- rocksalt scandium monoantimonide (Fm-3m): r²SCAN cell volume per atom 26 Å3/atom; vs measured: volume 25.05 Å³/atom (diffraction)